C6H6BrClKNO3S (P21/c): calculated and measured properties

Volume. Calculations give 12.58 Å³/atom with r2SCAN+rVV10. Experiment gives 13.23 Å³/atom (293 K, diffraction).